Calculated properties

[PBE+D3(BJ)] PtZrS2Se2 [Pm]: density = 6.718 g/cm³, mean distance to the nearest neighbour = 2.488 Å, lattice constant a = 5.769 Å, lattice constant b = 3.668 Å, lattice constant c = 5.940 Å, β of the conventional cell = 90.97 °
[DFT (PBE)] Heusler Pd2LiGe [Fm-3m]: density = 8.632 g/cm³, mean distance to the nearest neighbour = 2.634 Å, lattice constant a = 6.082 Å, mean distance from the Ge site to its 8 nearest neighbours = 2.634 Å; vs measured: a = 6.008 Å (Heusler L21, 300 K, powder XRD)
[DFT (PBE)] Tl3F2Br [P-6m2]: density = 7.465 g/cm³, mean distance to the nearest neighbour = 2.951 Å, lattice constant a = 4.057 Å, lattice constant c = 11.41 Å, mean distance from the F site to its 6 nearest neighbours = 2.895 Å
[DFT-LDA] zinc-blende GaN [F-43m]: density = 6.266 g/cm³, mean distance to the nearest neighbour = 1.932 Å, lattice constant a = 4.461 Å, mean distance from the N site to its 4 nearest neighbours = 1.932 Å; vs measured: density = 6.095 g/cm³ (zincblende), a = 4.502 Å (zincblende, grown from Na-Ga melt)